According to DFT-r2SCAN, C15 HfV$_{2}$ (space group Fd$\bar{3}$m, no. 227) has a bulk modulus K of 119 GPa. In the lab, it shows a bulk modulus of 117 GPa (sound velocity). According to DFT (LDA), orthorhombic iodine (space group Cmce, no. 64) has a volume per atom of 36.9 Å³ per atom. Experiment gives it a volume of 41.15 Å³/atom (100 K, diffraction). At the revPBE level, tetragonal ZrSiS (zirconium silicon sulfide) (space group P4/nmm, no. 129) shows a bulk modulus K of 120 GPa. As measured, it has a bulk modulus of 141 GPa (tetragonal PbFCl-type, high-pressure synchrotron XRD). At the r2SCANh level, β-cadmium diphosphide (space group P4$_{3}$2$_{1}$2, no. 96) shows a computed smallest direct gap of 2.29 eV. In the lab, it shows a band gap of 2.06 eV (single crystal, 300 K). At the RPBE level, URu2Si2 (space group I4/mmm) shows a volume per atom of 16.8 Å³ per atom. In the lab, it shows a volume of 16.30 Å³/atom (diffraction). According to RPBE, monoclinic TiCl$_{4}$ (titanium tetrachloride) (space group P2$_{1}$/c, no. 14) (remark: it relaxed far from the starting structure) has a ΔE$_{f}$ of -1.67 eV per atom. At the RPBE level, zinc blende gallium antimonide (space group F$\bar{4}$3m, no. 216) shows a TO phonon frequency at Γ of 203 cm⁻¹. Experiment gives GaSb (F-43m) a zone-centre TO phonon of 227 cm⁻¹ (zincblende, 298 K). At the DFT (LDA) level, orthorhombic dicalcium germanide shows a ΔE$_{f}$ of -0.70 eV per atom. According to vdW-DF-cx, monoclinic CsBi$_{4}$Te$_{6}$ (cesium bismuth telluride) (space group C2/m, no. 12) has a ΔE$_{f}$ of -0.36 eV per atom. At the G0W0 from r2SCAN, plus r2SCAN's shift by spin-orbit coupling level, monoclinic KSb$_{5}$S$_{8}$ (space group Pc, no. 7) (r2SCAN+rVV10 optimized structure) shows a computed smallest direct gap of 2.30 eV. In the lab, it shows an optical gap of 1.82 eV (crystalline). According to MS2, h-lutetium manganite (space group P6$_{3}$cm, no. 185) has a C$_{33}$ of 363 GPa, a C$_{44}$ of 102 GPa and a C$_{66}$ of 58.2 GPa. At the revPBE+D3 level, orthorhombic Ba$_{2}$BiInSe$_{5}$ (space group Cmc2$_{1}$, no. 36) shows a volume per atom of 29.6 Å³ per atom. Experimentally, Ba2BiInSe5 (Cmc21) has a volume of 30.29 Å³/atom (293 K, diffraction). According to DFT-r2SCAN, rhombohedral PrAlO$_{3}$ (praseodymium aluminate) (space group R$\bar{3}$c, no. 167) has an ε$_{∞}$ of 4.30. According to CAM-B3LYP, orthorhombic strontium plumbate (space group Pnma, no. 62) (structure from r2SCAN relaxation) has a computed band-gap energy of 3.79 eV. When it is measured, the band gap is 1.76 eV (optical). According to MS2, K2CuGa3Se6 (space group C2/c) has a volume per atom of 26.3 Å³ per atom. Experimentally, it has a volume of 26.18 Å³/atom (293 K, diffraction). According to vdW-DF-cx, rhombohedral Li$_{3}$Al$_{2}$ (space group R$\bar{3}$m, no. 166) has a unit-cell edge length a of 4.470 Å and a lattice constant c of 14.114 Å. As measured, it has a = 4.482, c = 14.18 Å (powder X-ray diffraction). According to HSEsol, orthorhombic LaFeO3 (space group Pnma) has a spin moment at the Fe site of 3.94 μB. When it is measured, the ordered moment is 3.77 μB (powder, for Fe, time-of-flight neutron diffraction). At the revPBE+D3 level, RuO2 (space group Pa-3) shows an isotropic modulus of rigidity of 153 GPa, an E (polycrystalline average) of 389 GPa, an aggregate Poisson's ratio of 0.274, a C$_{11}$ of 469 GPa, a C$_{12}$ of 195 GPa and a C$_{13}$ of 195 GPa. At the DFT-HSE06 level, A15 Cr$_{3}$Ga shows a volume per atom of 15.5 Å³ per atom. Experimentally, it has a volume of 12.58 Å³/atom (diffraction). According to r2SCANh, MoSi2-type Hf$_{2}$Cu (space group I4/mmm, no. 139) has a volume per atom of 18.6 Å³ per atom. In the lab, it shows a volume of 18.64 Å³/atom (diffraction). At the r2SCAN0 level, ZnCo2O4 (space group Fd-3m) (on the r2SCAN+U structure) shows a computed smallest direct gap of 5.46 eV. In the lab, ZnCo2O4 (Fd-3m) shows an optical gap of 2.26 eV (film, optical transmission). At the PBE0 level, diopside (calcium magnesium metasilicate) shows a volume per atom of 11.1 Å³ per atom. Measurements on it find a volume of 10.98 Å³/atom (diffraction). According to AM05, monoclinic KEuGeS$_{4}$ (space group P2$_{1}$, no. 4) has a volume per atom of 26.4 Å³ per atom. In experiments on it, the volume is 25.33 Å³/atom (167 K, diffraction). According to RPBE, tetragonal SrMg$_{3}$SiN$_{4}$ (space group I4$_{1}$/a, no. 88) has a ΔE$_{f}$ of -0.81 eV per atom.